Q: What does DFT (PBE) give for Li4Fe4PAs3 in Amm2, #38?
A: The E_f is -0.43 eV per atom.

Task: estimate the DFT-LDA result for a 2D form of BiSbTe3 in R3m, #160 (1 monolayer).
Answer: ionization potential 5.28 eV

Task: estimate the PET-OMAD-S (machine-learned potential) result for a neutral C interstitial in MoN in P63/mmc (32-atom cell, N-rich).
Answer: formation energy E_f 4.21 eV

Q: What does PET-OMat-S (machine-learned potential) give for the (010) surface of ordered GaAs0.5Sb0.5 in Pmc2_1, #26 (film thickness 7.3 Å)?
A: The E_surf is 0.39 J m-2.

Q: What does DFT (PBE) give for In3AlGa2N6 in P31m, #157?
A: The electron effective mass m* is 0.09 mₑ.

Q: What does DFT-LDA give for PbZrSe2S in Cm, #8 (remark: doubtful: the average over energy may be far from the value at the Fermi level itself, and can even change the other way)?
A: The near-Fermi-level density of states (DOS, window half-width ≈ 0.4 eV) is 0.258 states/eV per atom.

Task: estimate the DFT (PBEsol) result for a 2D form of ZrNBr.
Answer: theoretical widest DOS gap near the Fermi level E_F 1.628 eV and theoretical gap between the highest occupied and lowest unoccupied levels 1.628 eV

Task: estimate the PBE+D3 result for a neutral interstitial hydrogen atom (H_i) in ordered In0.5Ga0.5Sb in P3m1, #156 (relative to the pure elements, supercell of 36 atoms) (remark: doubtful: it includes the strain energy of another functional's geometry).
Answer: formation energy E_f 1.20 eV

Task: estimate the optB86b-vdW result for Rb2Hg7 in P-3m1.
Answer: theoretical band gap 0.00 eV

Task: estimate the optB86b-vdW result for the (10-10) surface of hcp Sr (film thickness 10.8 Å) (remark: doubtful: it includes the strain energy of another functional's geometry).
Answer: E_surf 0.42 J m-2

Q: What does AM05 give for SnGe2Se3 in P3m1, #156 (remark: doubtful: it includes the strain energy of another functional's geometry)?
A: The E_f is -0.31 eV per atom.

Q: What does DFT (PBE) give for the (110) surface of Li3PS2Se2 in Fmm2 (14.4 Å film)?
A: The CBM depth below vacuum is 3.81 eV.

Task: estimate the DFT (PBE) result for HfNb2Zr3C3N3 in P31m, #157.
Answer: cell parameter a 5.495 Å, c-axis lattice parameter 5.488 Å, volumetric mass density 8.286 g/cm³, mean nearest-neighbour (NN) spacing 2.254 Å and shortest interatomic contact 2.215 Å

Task: estimate the DFT-LDA result for Ga substituting for Ge in GeSiC2 in P-4m2 (1 in 8) (remark: doubtful).
Answer: total magnetic moment per cell 0.139 μB and max. atomic spin moment m_s 0.014 μB

Task: estimate the PBE0@PBE result for sinoite (Si2N2O).
Answer: theoretical widest DOS gap near the Fermi level E_F 7.337 eV and theoretical gap between the highest occupied and lowest unoccupied levels 7.337 eV

Q: What does MS2 give for the (10-10) surface of HfN in P6_3/mmc, #194 (film thickness 5.5 Å) (remark: doubtful: it includes the strain energy of another functional's geometry)?
A: The E_surf is 2.25 J m-2.

Task: estimate the HSE06 hybrid DFT result for a 2D form of ordered HfS1.5Se0.5.
Answer: CBM depth below vacuum 4.88 eV

Task: estimate the DFT-LDA result for the (11-20) surface of PdCoOSe in R3m (6.3 Å film) (remark: doubtful: it includes the strain energy of another functional's geometry).
Answer: E_surf 0.71 J m-2

Task: estimate the r2SCAN meta-GGA result for In5AlAs2P4 in Pmm2, #25.
Answer: volumetric mass density 4.725 g/cm³, mean nearest-neighbour (NN) spacing 2.505 Å, cell parameter a 4.173 Å, b-axis length 12.51 Å, c-axis lattice parameter 5.890 Å and average distance between P and its 4 nearest neighbours 2.534 Å

Q: What does DFT (PBEsol) give for KRbWCl6 in F-43m, #216?
A: The transverse elastic wave velocity in the polycrystal is 1.472 km/s and the Debye temperature from elastic wave velocities is 165.2 K.

Q: What does TPSS give for IrInBi in F-43m, #216?
A: The near-Fermi-level density of states (DOS, window half-width ≈ 0.4 eV) is 0.478 states/eV per atom.

Q: What does PW91 give for Cd2Zn2SeS3 in Fmm2, #42?
A: The electron effective mass m* is 0.13 mₑ.

In the lab, the (111) surface of Al (Fm-3m) shows a work function of 4.25 eV (fcc, (111) face).
Q: What does DFT (PBEsol) give for the (111) surface of Al in Fm-3m, #225 (film thickness 7.0 Å)?
A: The electron work function is 3.93 eV.

Task: estimate the PET-OMat-S (machine-learned potential) result for V4Co4Sn3Si in P-43m, #215.
Answer: volume per atom 15.5 A^3/atom

Q: What does DFT (PBE) give for ordered GaP0.5Sb0.5 in Pmc2_1, #26?
A: The G_VRH is 36.64 GPa, the Young's modulus (Voigt–Reuss–Hill average) is 90.45 GPa, the isotropic Poisson ratio (VRH) is 0.234, the Vickers hardness (empirical model) is 5.533 GPa, the speed of sound (longitudinal, polycrystalline) is 4.671 km/s and the transverse elastic wave velocity in the polycrystal is 2.751 km/s.

Q: What does r2SCAN meta-GGA give for a neutral tellurium vacancy defect (VTe) (next to 3 Ge and 3 Sb) in a sheet of GeSb2Te4 (simulation box of 28 atoms)?
A: The out-of-plane distance between the outermost atoms is 11.21 Å, the mean radial shift ⟨Δr⟩ of the defect's first neighbours (negative if inward) is -0.085 Å and the max. displacement of host atoms is 0.468 Å.

Task: estimate the PET-MAD-S 1.6+D3(BJ) (machine-learned potential) result for CsSb2S4 in P-1 (remark: doubtful: it relaxed to a cell whose proportions differ from the given one's by over 8%).
Answer: E_f -0.72 eV per atom

Q: What does DFT (PBEsol) give for a slab cut parallel to the (11-20) plane of TaC (roughly 11 Å in thickness, outermost C sites occupied by Si)?
A: The mean nearest-neighbour (NN) spacing is 2.269 Å, the out-of-plane distance between the outermost atoms is 10.36 Å and the substituent–host NN distance in the slab is 2.695 Å.

Task: estimate the DFT (PBEsol) result for nitrogen on the oxygen site (NO) (4-fold site) in YNbO4 in P2/c, #13 (12.5% N doping).
Answer: cell parameter a 5.043 Å, b-axis length 5.433 Å, c-axis lattice parameter 5.390 Å, average nearest-neighbor distance at the doped site 1.970 Å and relative change in volume per atom 1.701 %

Q: What does DFT (PBEsol) give for the (100) surface of TiW in Cmmm, #65 (film thickness 9.4 Å)?
A: The near-Fermi-level density of states (DOS, window half-width ≈ 0.2 eV) is 1.402 states/eV per atom.

Q: What does r2SCAN meta-GGA give for phosphorus on the oxygen site (PO) (site 1 of 4) in Sr3Ti2SnO9 in P4/mmm, #123 (1-in-18 replacement)?
A: The total magnetic moment per cell is 0.958 μB and the max. atomic spin moment m_s is 0.330 μB.

Q: What does r2SCAN meta-GGA give for tin on the cadmium site (SnCd) in ordered Cd0.5Zn0.5O in R3m, #160 (25% Sn doping)?
A: The theoretical widest DOS gap near the Fermi level E_F is 0.715 eV and the theoretical gap between the highest occupied and lowest unoccupied levels is 0.715 eV.